Calculated properties

At the r2SCAN meta-GGA level, TiW3B4(110) surface [Pmm2, No. 25] shows a surface energy of 2.82 J/m².
At the r2SCAN+rVV10 level, BiAsS3 [P212121, No. 19] shows a formation energy of -0.28 eV atom⁻¹.
According to r2SCAN meta-GGA, orthorhombic BeSiN2 [Pna21] (no spin) has a computed electronic band gap of 5.80 eV.
At the r2SCAN meta-GGA level, Ti2PtAl3 [Cmmm, No. 65] shows a magnetic moment per atom of 0.00 μB/atom.
According to r2SCAN meta-GGA, PaCo3 [Pm-3m] has a formation energy of -0.14 eV atom⁻¹.
According to r2SCAN meta-GGA, an interstitial N atom in Zr3PbO [Cmcm, No. 63] (remark: with one O atom pushed out of its site) has a volume change on inserting one N atom of 6.9 Å3.
According to r2SCAN meta-GGA, Ca4Sb2Te [I-42d, No. 122] has a magnetic moment per atom of 0.00 μB/atom.
At the r2SCAN+rVV10 level, Zr3Fe4Si4 [Immm, No. 71] shows an incompressibility of 155 GPa.
At the r2SCAN meta-GGA level, Ba2CoWO6 [Fm-3m, No. 225] shows a site magnetic moment (max.) of 2.60 Bohr magnetons, a saturation magnetisation μ_0M_s of 0.00 T and a min(E_non-FM) − E_FM of -12 meV per magnetic atom. Experiment gives it an ordered moment of 2 μB (cubic double perovskite, rock-salt ordered, powder, for Co, 2 K, neutron diffraction) and a saturation moment per atom of 0.21 μB (in a saturating field, 1.6 K, pulsed-field magnetization).
At the r2SCAN meta-GGA level, the (11-1) surface of Ti2NbC2 [C2/c] shows a surface energy of 2.48 J/m².
According to the study of doping limits (r2SCAN, against HSE06's band edges), chalcopyrite GaAs0.5P0.5 has an n-type doping limit below the conduction band minimum of 0.03 eV and a p-type doping limit above the VBM of -0.76 eV.
At the r2SCAN meta-GGA level, a neutral Mn vacancy in Pt2MnSi [Cmcm, No. 63] shows a net magnetic moment of the vacancy supercell relative to the pristine supercell of -5.04 Bohr magnetons.
At the r2SCAN+rVV10 level, Ag2AuBr6 [P21/c, No. 14] shows a magnetic moment per atom of 0.00 μB/atom.
According to the study of adsorption in HSE06+D4 (starting from r2SCAN's structures), ScTa4C4(001) surface [I4/m, No. 87] has an E_ads(O) from HSE06+D4 of -2.03 eV.
According to r2SCAN meta-GGA, Aurivillius-phase Bi2W2O9 [Pbcn, No. 60] has an incompressibility of 68 GPa.
According to the study of a defect (r2SCAN, against HSE06's band edges, with one trapped carrier's self-interaction removed), interstitial Be in La3Al5O12 [Ia-3d] has a defect formation energy E_f (E_F at midgap, most favorable chemical potentials) of -0.86 eV and an energy to form the interstitial from its elemental reservoir at a mid-gap Fermi level of -1.50 eV.